1. KLaTi2O6 (space group Amm2): PBE length of lattice vector a 7.860 Å, unit-cell parameter b 5.586 Å, c 5.605 Å, density 4.989 g/cm3, average nearest-neighbor distance 2.066 Å, shortest K–neighbor distance in the first coordination shell 2.753 Å
2. LaRu3Si2 (space group P6/mmm), +1.5% uniaxial strain along [0001]: PBE strain averaged over the two transverse directions -0.582 %
3. double perovskite Cs2InSbBr6, biaxial ε∥ = -3%, (111) plane: PBE strain energy 3.147 meV/atom, average in-plane stress (σxx + σyy)/2 (tensile > 0) -0.396 GPa
4. K2PbO3 (space group Cmcm): SevenNet-0 (machine-learned potential) formation enthalpy -1.3 eV atom⁻¹
5. MnCoTe2 (space group Pmma), biaxial ε∥ = -3%, (001) plane: PBEsol length of lattice vector a 5.126 Å, unit-cell parameter b 3.769 Å, c 7.043 Å, density 9.008 g/cm3, average nearest-neighbor distance 2.564 Å, shortest Te–neighbor distance in the first coordination shell 2.562 Å
6. HfZrSn2Se8, two-dimensional crystal, εxx = +2.4%, other strain components zero, x ∥ shortest lattice vector: LDA strain energy 4.020 meV/atom, σ2D (uniaxial, tensile positive) 1.436 N/m
7. TaNO (space group C2/m), +1.6% biaxial strain in the (001) plane, other dimensions held: r2SCAN (remark: doubtful) direction-averaged hole mass mh (harmonic mean) 1.324 mₑ
8. CaF2 (space group P42/mnm): HSE06@PBE calculated E_gap 8.9 eV [lab value: CaF2 (Fm-3m): band gap = 12.0 eV (approximate value)]
9. TiNbCN (space group P3m1), at the lattice parameters of TiMoCN: rSCAN electronic density of states near the Fermi level (within about 0.2 eV) 0.501 states/eV per atom
10. Si (space group P63/mmc): PET-OMAD-S (machine-learned potential) volume 14 Å3/atom [lab value: Si (Fd-3m): volume = 20.02 Å³/atom (300 K, diffraction)]
11. KLiO2 (space group P63/mmc): PBEsol calculated Eg^dir 2.807 eV
12. γ-Ge3N4 (space group Fd-3m): PBE (remark: doubtful: it includes the strain energy of another functional's geometry) formation enthalpy 0.1 eV atom⁻¹ [lab value: Ge3N4 (phase not stated): formation enthalpy = -63 kJ/mol]
13. Cd2BiBr (space group P-6m2), at the lattice parameters of Mn2BiBr: LDA N(EF) 0.353 states/eV per atom, average vF 6.865 10⁵ m/s
14. CoPd2NiGe4 (space group Pm), -0.75% [001] uniaxial strain: SevenNet-0 (machine-learned potential) (remark: doubtful: it relaxed to a cell whose proportions differ from the given one's by over 8%) volume 15 Å3/atom
15. Mo2TeS3 (space group Cm), +2% [001] uniaxial strain: PBE+D3(BJ) distance from tellurium to the furthest atom in its first coordination sphere 2.717 Å, strain averaged over the two transverse directions -0.375 %
16. PbSi5C3Ge3 (space group Pm): PBEsol electronic density of states near the Fermi level (within about 0.4 eV) 0.301 states/eV per atom